Simulation summary

When Pt4SiGe5 (Imm2) is calculated with LAK (remark: doubtful: it includes the strain energy of another functional's geometry), the formation energy is -0.10 eV/atom.
When unstrained ZnTe (F-43m) is measured, the volume is 28.08 Å³/atom (diffraction). When ZnTe (F-43m) (-0.5% biaxial strain in the (001) plane) is calculated with DFT (PBE), the volume is 29.3 Å³/atom.
We ran DFT (PBEsol) on FeVO3 (No. 161) (remark: doubtful) and found that its volume is 9.7 Å³/atom.
When an isolated sheet of zirconium diselenide (ZrSe2) (constrained to the VSe2 lattice) is calculated with PBE+rVV10L, the density of states within about 0.2 eV of the Fermi level is 0.374 states/eV per atom.
When LaBiFe2O6 (No. 146) (AFM stacking of FM (0001) layers) is calculated with DFT (PBEsol), the volume is 11.9 Å³/atom.
We ran PET-OMat-S (machine-learned potential) on Ni5Te8 (C2/m) and found that its lowest optical phonon at the zone centre (negative if imaginary) is 57.41 cm⁻¹.
We ran DFT (PBE) on ZrGeO4 (P-4m2) and found that its formation energy is -2.27 eV/atom.
When NaYbS2 (R-3m) (on the lattice of NaYbSe2) is calculated with DFT (PBE) (remark: without LO-TO splitting), the highest zone-center phonon is 248 cm-1.
When Sn3GeO8 (Cmmm) (+2% uniaxial strain along [010]) is calculated with DFT (PBEsol), the lattice constant a is 6.632 Å, the lattice constant b is 6.772 Å, the lattice constant c is 6.236 Å, the density is 6.602 g/cm³, the mean distance to the nearest neighbour is 1.979 Å and the shortest distance from Sn to its first shell of neighbours is 2.040 Å.
When La2OSe2 (No. 14) is calculated with DFT (PBEsol), the lattice constant a is 8.881 Å, the lattice constant b is 7.395 Å, the lattice constant c is 7.362 Å, the density is 6.294 g/cm³, the mean distance to the nearest neighbour is 2.629 Å and the β of the conventional cell is 99.59 °.
We ran HSE06 hybrid DFT on ZrPb4Ge5 (I-4) and found that its theoretical smallest direct gap is 0.596 eV.
When copper hydride (CuH) (No. 186) is calculated with DFT (PBEsol), the lowest optical phonon at the zone centre (negative if imaginary) is 93.18 cm⁻¹.
When AlB5P6 (No. 38) is calculated with DFT (PBE), the density of states within about 0.4 eV of the Fermi level is 0.063 states/eV per atom.
When PbGe11 (No. 156) is calculated with r2SCAN meta-GGA, the elastic constant C33 is 151.1 GPa, the elastic constant C44 is 35.34 GPa, the Poisson's ratio (Hill average) is 0.221, the longitudinal speed of sound in a polycrystal is 4.608 km/s, the transverse speed of sound in a polycrystal is 2.758 km/s and the elastic Debye temperature is 314.1 K.
We ran GFN1-xTB (tight binding) on Ti4MoN5 (No. 12) (biaxially strained by -2% in the (001) plane) and found that its volume is 9.2 Å³/atom.
We ran DFT (PBE) on RbSbRu2O6 (P4/mmm) and found that its volume is 12.4 Å³/atom.
When Ga3P2N (No. 36) (under uniaxial strain of +2.4% in the [001] direction) is calculated with vdW-DF-cx, the volume is 17.6 Å³/atom.
When PbCd2SSe2 (P-3m1) (+1.2% biaxial strain in the (0001) plane) is calculated with PBE0@PBE, the theoretical smallest direct gap is 1.967 eV.
We ran DFT (PBEsol) on GeGaInSe4 (No. 119) and found that its density of states within about 0.2 eV of the Fermi level is 0.286 states/eV per atom.
When HfZr (No. 166) is calculated with DFT (PBE), the elastic Debye temperature is 233.7 K.
When ThMoB4 (No. 65) is calculated with DFT (PBEsol), the density of states within about 0.4 eV of the Fermi level is 0.340 states/eV per atom, the shear modulus (Hill average) is 197.2 GPa, the Young's modulus (Hill average) is 462.3 GPa, the Poisson's ratio (Hill average) is 0.172, the longitudinal speed of sound in a polycrystal is 7.341 km/s and the transverse speed of sound in a polycrystal is 4.619 km/s.
When V4GaTe8 (No. 216) is calculated with SevenNet-0 (machine-learned potential), the volume is 27.5 Å³/atom.
When Ba2PTaO6 (No. 123) is calculated with DFT (PBEsol), the volume is 13.3 Å³/atom.
When Ni2In-type CaH2 (P63/mmc) is calculated with PW91, the theoretical smallest direct gap is 2.365 eV.
We ran LAK on WMoSi4 (P2) and found that its formation energy is -0.25 eV/atom.
When Sc2Sb2Te3 (No. 166) is calculated with PBE+D3(BJ), the density of states within about 0.2 eV of the Fermi level is 0.983 states/eV per atom.
We ran MACE-MPA-0 (machine-learned potential) on ScNbNi2 (Pm) and found that its lowest optical phonon at the zone centre (negative if imaginary) is 108.9 cm⁻¹.
We ran MACE-MPA-0 (machine-learned potential) on LaAl3O6 (No. 146) (remark: without LO-TO splitting) and found that its highest zone-center phonon is 741 cm-1.
When Re2SSe3 (No. 156) (constrained to the W2SSe3 lattice) is calculated with PBE+D3(BJ), the mean distance to the nearest neighbour is 2.483 Å and the mean distance from the Re site to its 6 nearest neighbours is 2.502 Å.
We ran DFT (PBEsol) on Cs2AgInF6 (No. 225) (constrained to the Cs2NaInF6 lattice) and found that its bulk modulus is 61 GPa.
When VWO5 (Amm2) (on the lattice of SnWO5) is calculated with PW91, the density of states within about 0.2 eV of the Fermi level is 0.206 states/eV per atom, the spin polarisation near the Fermi level is 84.93 % and the largest spin moment on one atom is 1.057 μB.
Experiment gives CaF2 (Fm-3m) a bulk modulus of 82.7 GPa (cubic, single crystal). When CaF2 (Fm-3m) is calculated with PET-MAD-S 1.6 (machine-learned potential), the bulk modulus is 85 GPa.